Computed values

ordered GeS0.5Se0.5 [Amm2] was studied in rev-vdW-DF2, where its calculated smallest direct gap equals 0.770 eV. Experimentally, GeS0.5Se0.5 (alloy, Pnma) has a smallest direct gap of 1.38 eV (polarised absorption and photoreflectance). Within MACE-MPA-0 (machine-learned potential), BaCaTi2O6 [P4mm] (+3% biaxial strain in the (001) plane) is found to have an average volume per atom of 13 Å³ per atom. Sb8Te9 [R-3m] (uniaxial strain ε = +1% along [11-20]) was studied in revPBE+D3(BJ), where its calculated Eg equals 0.0 eV. Within MACE-MPA-0 (machine-learned potential), C3Ta2V [P-3m1] (remark: without LO-TO splitting) is found to have an ω_max(Γ) of 695 1/cm. Within DFT-r2SCAN, C2SiTa [P6_3mc] (P3m1 atomic arrangement with 50% mixed pairs) (remark: doubtful: the average over energy may be far from the value at the Fermi level itself, and can even change the other way) is found to have a mean density of states in a window of roughly ±0.4 eV centred on EF of 0.329 states/eV per atom. Within SevenNet-0+D3(BJ) (machine-learned potential), BIn5N4P2 [P3m1] (+2% (0001) biaxial strain) is found to have an average volume per atom of 17 Å³ per atom. Ba2N2O12Si6Sr [P3] (P = 12 GPa) was studied in HSE06@PBE, where its calculated smallest direct gap equals 7.076 eV. Co5Ru [P-3m1] (-3.6% (0001) biaxial strain) was studied in DFT-PBE, where its average volume per atom equals 11 Å³ per atom. Na3AsS4 [P-421c] (on the lattice of Na3AsSe4) was studied in DFT-PBE, where its hole effective mass (harmonic mean over directions) equals 1.275 m₀. Within DFT-PBE, barium selenate (BaSeO4) [F-43m] (remark: doubtful) is found to have a hole effective mass (harmonic mean over directions) of 2.140 m₀. MgZnTe2 [R3m] was studied in MACE-MPA-0+D3(BJ) (machine-learned potential), where its average volume per atom equals 31 Å³ per atom. Co3FeNi3Pt [P4mm] (uniaxial strain ε = +1% along [001]) was studied in EAM (force field), where its total energy per atom referenced to zero strain equals 0.222 meV per atom and its uniaxial normal stress (compression negative) equals 0.645 GPa.